Calculated properties

We ran PBEsol on GeSi₃ in No. 156 and found that its Hill shear modulus is 58.96 GPa, its E_Hill is 144.4 GPa, its C11 is 176.9 GPa, its C12 is 49.45 GPa and its C13 is 33.18 GPa.
When MoTa in No. 221 is calculated with PET-OMAD-S (machine-learned potential), the Hill shear modulus is 53.21 GPa, the E_Hill is 147.5 GPa, the C11 is 315.0 GPa, the C12 is 164.9 GPa, the C44 is 42.16 GPa and the Poisson's ratio from the Hill-averaged bulk and shear moduli is 0.386.
We ran PBEsol on cuprite (Cu₂O) and found that its Hill shear modulus is 4.85 GPa, its E_Hill is 14.36 GPa, its C11 is 140.4 GPa, its C12 is 124.2 GPa, its C44 is 3.39 GPa and its Poisson's ratio from the Hill-averaged bulk and shear moduli is 0.481. Experimentally, it has a shear modulus of 10.3 GPa (single crystal, ultrasonic), a Young's modulus of 30.12 GPa (cuprite), a C11 of 121 GPa (cuprite, simple cubic, quoted earlier experiment), a C12 of 108.6 GPa (cuprite, 293 K), a C44 of 12.1 GPa (pulse-echo) and a Poisson's ratio of 0.455 (Cu2O type, Hill average from single-crystal elastic constants, ultrasonic pulse).
When Ru3OsSi4 in Im-3m is calculated with PET-OMAD-S (machine-learned potential), the Hill shear modulus is 117.7 GPa, the E_Hill is 306.3 GPa, the maximum zone-centre vibrational frequency of the computational cell is 317.7 cm^-1, the mixing enthalpy with respect to Pm3̄m OsSi and Pm3̄m RuSi is 2.227 meV per atom, the Poisson's ratio from the Hill-averaged bulk and shear moduli is 0.302 and the polycrystalline longitudinal elastic wave velocity vl is 6.393 km/s.
When monteponite (CdO) is calculated with LDA, the Hill shear modulus is 51.28 GPa, the E_Hill is 139.2 GPa, the C11 is 240.5 GPa, the C12 is 124.3 GPa, the C44 is 47.18 GPa and the Poisson's ratio from the Hill-averaged bulk and shear moduli is 0.358.
We ran PBEsol on cubic SrF2 in Fm-3m and found that its Hill shear modulus is 34.44 GPa, its E_Hill is 89.37 GPa, its C11 is 125.5 GPa, its C12 is 47.58 GPa and its C44 is 31.73 GPa. As measured, it has a shear modulus of 34.5 GPa, a Young's modulus of 89 GPa, a C11 of 124 GPa, a C12 of 44.63 GPa (single crystal, 300 K) and a C44 of 31.28 GPa (fluorite, single crystal, 300 K, ultrasonic).
When PtS in No. 131 (at p = 12 GPa) is calculated with PBEsol, the Hill shear modulus is 23.78 GPa, the E_Hill is 68.62 GPa, the C11 is 257.8 GPa, the C12 is 105.9 GPa and the C13 is 205.1 GPa.
We ran PBE on AlSb in No. 216 and found that its Hill shear modulus is 29.21 GPa, its E_Hill is 73.18 GPa, its C11 is 76.80 GPa, its C12 is 35.54 GPa, its C44 is 36.88 GPa and its Poisson's ratio from the Hill-averaged bulk and shear moduli is 0.253. In the lab, AlSb (F-43m) shows a shear modulus of 31.9 GPa, a Young's modulus of 83 GPa (polycrystal, 298 K), a C11 of 89.39 GPa (sphalerite, 300 K, ultrasonic wave propagation), a C12 of 43.41 GPa (zinc blende, 300 K), a C44 of 41.55 GPa (sphalerite, 300 K, ultrasonic wave propagation) and a Poisson's ratio of 0.33 (zincblende).